1. hexagonal rubidium graphite in No. 191: PBE (remark: without LO-TO splitting) maximum zone-center phonon frequency (no LO-TO splitting) 1339 cm^-1; vs observed: RbC8 (Fddd): highest zone-centre phonon = 1490 cm⁻¹ (4 K, Raman)